| crystal | symmetry | system | expt. | functional | calculated band-gap energy [eV] |
|---|---|---|---|---|---|
| (001) KNaTe surface | Pnma, No. 62 | 14.1 Å film | - | BLYP | 1.94 |
| zirconium titanate (ZrTiO<sub>4</sub>) | P2/c, No. 13 | (001) facet, 5.1 Å film | bulk ZrTiO4 (alloy, Pbcn): band gap 3.65 eV (diffuse reflectance at room temperature) | HSE06 | 4.22 |